Calculated properties

Q: What does DFT-LDA give for PbHg4SeTe4 (space group R3m)?
A: The volume is 35 Å³ per atom.

Task: estimate the HSE06@PBE result for GeSi$_2$O$_6$ (space group C2, monoclinic) ((001)-plane biaxial strain: -1.5%).
Answer: computed smallest direct gap 6.877 eV

Task: estimate the rev-vdW-DF2 result for ZnSnGe$_2$O$_4$ (space group Cm, monoclinic).
Answer: density 5.931 g/cm³, mean distance to the nearest neighbour 1.961 Å, lattice constant a 4.878 Å, lattice constant b 4.460 Å, lattice constant c 10.29 Å and β of the conventional cell 100.5 °

Task: estimate the MACE-MPA-0 (machine-learned potential) result for ordered NaTa$_{0.5}$Nb$_{0.5}$O$_3$ (space group P4mm, tetragonal).
Answer: formation energy -2.7 eV per atom

Q: What does DFT (PBE) give for Mg6CuS7 (space group R-3m)?
A: The net magnetic moment is 0.1 μB per atom.

Q: What does DFT (PBEsol) give for LiHg$_3$ (space group P6$_3$/mmc, hexagonal)?
A: The volume is 20 Å³ per atom.

Task: estimate the DFT (PBE) result for CoZnOTe (space group R3m) (+0.5% biaxial strain in the (0001) plane).
Answer: volume 17 Å³ per atom

Task: estimate the rev-vdW-DF2 result for CoNbSe$_4$ (space group P$\bar{6}$m2, hexagonal) ((0001)-plane biaxial strain: -1%).
Answer: lattice constant a 3.398 Å, lattice constant c 11.62 Å, density 6.681 g/cm³, mean distance to the nearest neighbour 2.489 Å, shortest distance from Co to its first shell of neighbours 2.383 Å and longest distance from Co to its first shell of neighbours 2.383 Å

Q: What does PET-OMat-S (machine-learned potential) give for ZnHgS2 (space group P3m1) (on the lattice of CdHgS2)?
A: The elastic constant C44 is 19.76 GPa, the Poisson's ratio (Hill average) is 0.239, the longitudinal speed of sound in a polycrystal is 3.321 km/s, the transverse speed of sound in a polycrystal is 1.945 km/s and the elastic Debye temperature is 215.1 K.

Task: estimate the DFT (PBEsol) result for Cd2Zn3SeTe4 (space group R3m) (-1.6% uniaxial strain along [1-100]).
Answer: mean transverse strain 0.501 %

Q: What does MACE-MPA-0+D3(BJ) (machine-learned potential) give for TiSn3Se8 (space group P-3m1) (-2% uniaxial strain along [1-100])?
A: The volume is 25 Å³ per atom.

Q: What does DFT-LDA give for HfZrS2Se2 (space group P-3m1) (+3% uniaxial strain along [1-100])?
A: The energy relative to the unstrained cell is 7.754 meV/atom and the uniaxial stress, positive in tension is 3.737 GPa.

Task: estimate the DFT-LDA result for 4H-SiC ((11$\bar{2}$0) in-plane biaxial strain of +2%, no out-of-plane cell relaxation).
Answer: computed smallest direct gap 3.160 eV
When unstrained SiC (cubic, F-43m) is measured, the smallest direct gap is 6.0 eV (300 K).

Task: estimate the PET-OMat-S (machine-learned potential) result for ordered Ge$_{0.375}$Si$_{0.625}$ (space group Pm, monoclinic).
Answer: volume 22 Å³ per atom

Task: estimate the r2SCAN meta-GGA result for AlB2-type HfB2 (space group P6/mmm).
Answer: density of states within about 0.2 eV of the Fermi level 0.095 states/eV per atom, shear modulus (Hill average) 257.9 GPa, Young's modulus (Hill average) 582.4 GPa, elastic constant C11 629.6 GPa, elastic constant C12 65.25 GPa and elastic constant C13 124.9 GPa
Measurements on it find a shear modulus of 223 GPa (ceramic) and a Young's modulus of 497 GPa (polycrystal).

Task: estimate the DFT (PBEsol) result for tetragonal WO$_3$ (space group P4/nmm, tetragonal) (remark: doubtful).
Answer: hole mass (harmonic mean over directions) 1.633 m_e

Task: estimate the DFT-LDA result for AlB$_5$N$_6$ (space group P3m1, trigonal).
Answer: density of states within about 0.4 eV of the Fermi level 0.106 states/eV per atom

Task: estimate the DFT (PBE) result for InGaAsSb (space group P3m1) (+0.5% biaxial strain in the (0001) plane).
Answer: strain normal to the (0001) plane -0.229 %

Q: What does PET-OMAD-S (machine-learned potential) give for alpha-Ge?
A: The shear modulus (Hill average) is 39.38 GPa, the Young's modulus (Hill average) is 98.08 GPa, the elastic constant C11 is 102.0 GPa, the elastic constant C12 is 45.30 GPa, the elastic constant C44 is 49.06 GPa and the Poisson's ratio (Hill average) is 0.245.
In the lab, it shows a shear modulus of 56.4 GPa (treated as isotropic solid), a Young's modulus of 130.3 GPa (cubic, 298 K), a C11 of 128.9 GPa (single crystal, 300 K), a C12 of 48.26 GPa (diamond, single crystal, 298 K), a C44 of 68 GPa (cubic) and a Poisson's ratio of 0.27 (298 K).

Task: estimate the DFT (PBEsol) result for NiZnTi$_2$O$_6$ (space group R3, rhombohedral) (-3% [1$\bar{1}$00] uniaxial strain, lateral dimensions fixed).
Answer: mean distance to the nearest neighbour 1.884 Å, shortest distance from Zn to its first shell of neighbours 1.981 Å and longest distance from Zn to its first shell of neighbours 2.207 Å

Q: What does PET-OMAD-S (machine-learned potential) give for ordered RuGe$_{0.5}$Si$_{0.5}$ (space group P2$_1$, monoclinic) (uniaxially strained by -0.75% along [010])?
A: The volume is 13 Å³ per atom.

Task: estimate the PBE+U result for TlFeHf$_2$F$_{11}$ (space group C2/m, monoclinic).
Answer: net magnetic moment 0.3 μB per atom

Task: estimate the DFT (PBE) result for SrZrO$_3$ (space group Cm, monoclinic) (in the CaZrO$_3$ lattice).
Answer: computed band gap 3.2 eV

Q: What does MACE-MPA-0 (machine-learned potential) give for CrTaNb$_2$N$_4$ (space group R$\bar{3}$m, rhombohedral)?
A: The shear modulus (Hill average) is 53.21 GPa, the Young's modulus (Hill average) is 150.5 GPa, the elastic constant C11 is 381.6 GPa, the elastic constant C12 is 228.9 GPa, the elastic constant C13 is 273.1 GPa and the elastic constant C33 is 332.2 GPa.

Task: estimate the DFT (PBE) result for TiVO4 (space group P-421m) (+0.5% biaxial strain in the (001) plane).
Answer: density of states within about 0.4 eV of the Fermi level 0.388 states/eV per atom, spin polarisation near the Fermi level 93.41 %, largest spin moment on one atom 0.939 μB, energy relative to the unstrained cell 0.587 meV/atom and mean in-plane stress, positive in tension 1.780 GPa

Q: What does DFT (PBE) give for NbW3CrN5 (space group P3m1) (-1.5% biaxial strain in the (0001) plane, other dimensions held) (remark: doubtful)?
A: The largest spin moment on one atom is 0.488 μB.

Task: estimate the DFT-LDA result for ordered Cd$_2$PbS$_{1.5}$Se$_{1.5}$ (space group P3m1, trigonal) (remark: without LO-TO splitting).
Answer: highest zone-center phonon frequency 291 cm⁻¹

Task: estimate the DFT (PBE) result for Ru$_3$Nb$_2$N$_5$ (space group R$\bar{3}$m, rhombohedral).
Answer: computed band gap 0.0 eV

Task: estimate the DFT (PBEsol) result for NiCuAl (space group I4mm, tetragonal) ((100)-plane biaxial strain: +1%).
Answer: volume 12 Å³ per atom

Task: estimate the revPBE result for ordered Hf$_{0.6}$Zr$_{0.4}$C (space group R$\bar{3}$m, rhombohedral) (+1.8% [0001]/[1$\bar{1}$00] shear strain).
Answer: density of states within about 0.2 eV of the Fermi level 0.142 states/eV per atom

Q: What does PW91 give for WVSi$_2$ (space group Pmm2, orthorhombic)?
A: The density of states within about 0.2 eV of the Fermi level is 0.635 states/eV per atom.

Q: What does DFT (PBE) give for MoCo$_2$Al (space group Fm$\bar{3}$m, cubic) (uniaxially strained by +1.5% along [001])?
A: The density of states within about 0.2 eV of the Fermi level is 0.885 states/eV per atom, the mean Fermi velocity is 2.444 10⁵ m/s, the spin polarisation near the Fermi level is 23.35 % and the largest spin moment on one atom is 1.123 μB.